First-principles data

compound; space group; case; functional; remark; result; measured
intermetallic NbMo2; P-3m1; -; MACE-MPA-0 (machine-learned potential); -; incompressibility 280 GPa; -
NbPtS2Se2; P2/m; -; DFT-PBE; doubtful: it includes the strain energy of another functional's geometry; heat of formation -0.54 eV/atom; -
W2NbMoGe2Si6; Pm; +1% biaxial strain in the (001) plane; PET-MAD-S 1.6 (machine-learned potential); -; "E(ε) − E(0) 3.241 meV/atom; average in-plane stress (tensile positive) 3.659 GPa"; -
zirconium iron germanide ZrFe6Ge6; P6/mmm; spins alternating (0001) planes; DFT-PBEsol; -; "density of states within about 0.4 eV of the Fermi energy 0.793 states/eV per atom; largest on-site spin moment 1.931 μ_B"; ZrFe6Ge6 (P6/mmm): ordered moment = 1.96 μB (for Fe, 2 K, powder neutron diffraction)
indium aluminum selenide InAlSe3; P63/mmc; -; DFT-PBE; -; volume 25.0 A^3/atom; -
CuAu-I Ga0.5Al0.5As; -; +1% biaxial strain in the (001) plane; PET-OMat-S (machine-learned potential); without LO-TO splitting; highest phonon wavenumber at q = 0 (without LO–TO splitting) 352 cm⁻¹; -
lanthanum yttrium lutetium oxide La2Y2Lu2O9; P3m1; +1.2% uniaxial strain along [0001]; DFT-r2SCAN; -; "E(ε) − E(0) 0.774 meV/atom; uniaxial stress (tension positive) 1.437 GPa"; -
indium lead telluride InPbTe; R-3m; at 1.5 GPa; rev-vdW-DF2; -; "lattice parameter along the a axis 4.455 Å; c-axis length 38.03 Å; ρ_calc 6.854 g/cm3; average distance from each atom to its closest neighbor 2.885 Å; minimum first-shell coordination distance d_min of Te 2.893 Å; distance from Te to its farthest first-shell neighbor 2.893 Å"; -